{"formula": "calcium orthovanadate", "sg": "Cmce", "lab value": "Ca3V2O8 (R3c): optical gap 3.5 eV (fundamental absorption boundary, optical absorption)", "xc": "HSE", "calculated electronic band gap [eV]": 5.36}
{"formula": "CdGa₄As₄S", "sg": "R3m", "xc": "HSE", "lattice thermal conductivity along the most conductive direction at 300 K from the Boltzmann transport equation with HSE06 [W/m·K]": 20.33}
{"formula": "double perovskite Ba2MnWO6", "sg": "Fm-3m", "xc": "r²SCAN+U with independent particles and r²SCAN+U's gap, where absorption reaches 1 per μm", "E(α = 1 μm⁻¹) [eV]": 2.63}
{"formula": "Fe₂Co₃Ge", "sg": "P-3m1", "xc": "r²SCAN", "highest magnetic moment on any atom [Bohr magnetons]": 3.16, "magnetisation μ_0M [T]": 1.83, "magnitude of the spin polarization at the Fermi level [%]": 39, "energy of the lowest non-ferromagnetic order relative to the ferromagnetic state [meV per magnetic atom]": 106}
{"formula": "scheelite-type CaMoO4", "sg": "I41/a", "lab value": "formation enthalpy -1546 kJ/mol (298 K, Kubaschewski's thermochemical tables)", "xc": "r²SCAN+rVV10", "E_f [eV atom⁻¹]": -2.79}
{"formula": "Li2HfO3", "sg": "Cmmm", "lab value": "Li2HfO3 (monoclinic, C2/c): formation enthalpy -1774 kJ/mol, or -3.0644 eV/atom (298 K)", "xc": "r²SCAN", "E_f [eV atom⁻¹]": -3.00}
{"formula": "LiBeSb", "sg": "P63mc", "lab value": "volume 16.78 Å³/atom (diffraction)", "xc": "r²SCAN", "mean atomic volume [A^3/atom]": 16.9}
{"formula": "delafossite copper aluminum oxide", "sg": "R-3m", "lab value": "bulk modulus 200 GPa (high-pressure X-ray diffraction)", "xc": "r²SCAN", "bulk elastic modulus [GPa]": 188}
{"formula": "Fe₃Co₄Ge(01-15) surface", "sg": "R-3m", "xc": "r²SCAN", "surface energy γ [J/m2]": 2.41}
{"formula": "MgZn₇Se₈", "sg": "F-43m", "xc": "HSE", "lattice thermal conductivity along the most conductive direction at 300 K from the Boltzmann transport equation with HSE06 [W/m·K]": 12.56}
{"formula": "AgCu₂SbS₄(110) surface", "sg": "Pmn2₁", "xc": "r²SCAN", "surface energy γ [J/m2]": 0.22}
{"formula": "KSrCu₂Te₄", "sg": "I4mm", "xc": "r²SCAN+rVV10", "mean atomic volume [A^3/atom]": 27.5}
{"formula": "Ba₂La₂Se₅", "sg": "Cmce", "xc": "DD-RSH-CAM with spin-orbit coupling", "calculated electronic band gap [eV]": 2.26}
{"formula": "PbSi₃", "sg": "P-4m2", "xc": "r²SCAN", "total magnetic moment per atom [Bohr magnetons per atom]": 0.00}
{"formula": "BiSc(PO₄)₂(100) surface", "sg": "I-4m2", "xc": "r²SCAN", "IP [eV]": 7.46}
{"formula": "BiTiNbO₆", "sg": "Pna2₁", "xc": "r²SCAN", "mean atomic volume [A^3/atom]": 12.3}